With DFT (r2SCAN), we obtain for Ti3Ta7V2Cr18 in R3m a cell volume per atom of 14 Å³/atom.
Calculations on Bi₂Ga₄O₁₀ in P2₁/c with HSE06+D3 yield a formation enthalpy of -1.6 eV per atom.
With DFT (r2SCAN), we obtain for Fe₃Mo₂W₂ in P6/mmm a bulk modulus of 235 GPa.
Calculations on ZnGeSb₂ in P4̄m2 with DFT (r2SCAN) yield a total magnetic moment per atom of 0.0 μB per atom.
With DFT (r2SCAN), we obtain for BeZnSi₂N₄ in I4̄ a cell volume per atom of 9 Å³/atom.
With DFT (r2SCAN), we obtain for RuCrBaH₆ in Cc a D_calc of 4.79 g/cm³ and an atomisation energy per atom of 3.19 eV per atom.
Experiment gives Ag2O3 (Fdd2) a volume of 12.36 Å³/atom (diffraction). Calculations on Ag2O3 in Fdd2 with DFT (r2SCAN) yield a cell volume per atom of 13 Å³/atom.
In experiments on MoSi2N4 (P-6m2), the band gap is 1.94 eV (film, 2D layer grown by CVD). Calculations on MoSi₂N₄ in R3m with r2SCAN+rVV10 yield a theoretical bandgap energy of 1.8 eV.
With r2SCAN+U, we obtain for TiMnCu₂O₆ in P2/m (remark: the magnetic order is undecided) a total magnetic moment per atom of 0.1 μB per atom.
Calculations on Cr₂₂CoCd₇S₄₀ in C2 with DFT (r2SCAN) yield a bulk modulus of 90 GPa.
With DFT (r2SCAN), we obtain for BaY2SnSe6 in P-1 a cell volume per atom of 34 Å³/atom.
Calculations on NbBiSe₄ in P1̄ with r2SCAN+rVV10 yield a total magnetic moment per atom of 0.0 μB per atom.
With r2SCAN+rVV10, we obtain for AuScTe3 in R-3m a cell volume per atom of 29 Å³/atom.
Calculations on PtTi2O6 in P42/mnm with DFT (r2SCAN) yield a D_calc of 6.73 g/cm³, an energy relative to competing phases of 25 meV/atom and an atomisation energy per atom of 5.97 eV per atom.
With DFT (r2SCAN), we obtain for Mn₄SiB₂ in Cmmm a total magnetic moment per atom of 0.0 μB per atom.
With DFT (r2SCAN), we obtain for NbAgS₃ in P3₁ a total magnetic moment per atom of 0.0 μB per atom.
With DFT (PBEsol), we obtain for PdMgCa₄Si₂(211) in I4/mcm a specific surface energy of 0.8 J/m^2.
Calculations on AlGe₃N₅ in C2/m with DFT (r2SCAN) yield a total magnetic moment per atom of 0.0 μB per atom.
Calculations on TiY₁₀B₁₆O₃ in P3̄m1 with DFT (r2SCAN) yield a cell volume per atom of 12 Å³/atom.
With DFT (r2SCAN), we obtain for AlCuNiSc in F4̄3m a total magnetic moment per atom of 0.0 μB per atom.
Calculations on MnFe3In4O12 in C2/c with r2SCAN+U+rVV10 yield a formation enthalpy of -1.8 eV per atom.
Calculations on Hf3VPd4Sn4 in P-43m (double counting: fixed, bands: pbesol, kelvin: 600) with PBEsol+DMFT at 600 K with a fixed double counting yield a smaller of the magnetic-ion shares of the valence and conduction band edge states in DMFT, taken as 0 when no gap exists or a wide band sets it of 0.00 %.
With r2SCAN+rVV10, we obtain for Ta₂Ag₂Se₅ in P1 a D_calc of 7.95 g/cm³, an energy relative to competing phases of 76 meV/atom, an atomisation energy per atom of 4.65 eV per atom and a DOS(E_F) of 0.36 per eV per atom.
With DFT (r2SCAN), we obtain for W₃InO₉ in Cm (no spin) a D_calc of 7.42 g/cm³, an atomisation energy per atom of 6.16 eV per atom and a DOS(E_F) of 0.112 per eV per atom.
Calculations on pyrite-type ZnSe₂ with DFT (r2SCAN) yield a theoretical bandgap energy of 1.1 eV.
Calculations on the (121) surface of Ni9Sn in P4/m with DFT (r2SCAN) yield a specific surface energy of 1.7 J/m^2.
With r2SCAN+U, we obtain for CoMgCuO₃ in P2₁/m a D_calc of 5.56 g/cm³ and an energy relative to competing phases of 25 meV/atom.
Calculations on Ru₃Tc(001) in Pmm2 with DFT (r2SCAN) yield a specific surface energy of 3.0 J/m^2.
With r2SCAN+rVV10, we obtain for Al₃PS₆ in P31m a cell volume per atom of 22 Å³/atom.
Calculations on TaTiAlO₆ in Pnc2 with DFT (r2SCAN) yield a formation enthalpy of -3.2 eV per atom.
With DFT (r2SCAN), we obtain for CaCl₂F₈ in C2/m a D_calc of 2.52 g/cm³, an energy relative to competing phases of 72 meV/atom and an atomisation energy per atom of 2.64 eV per atom.
Calculations on AlMn₃As₃ in Cm with r2SCAN+rVV10 yield a total magnetic moment per atom of 0.0 μB per atom.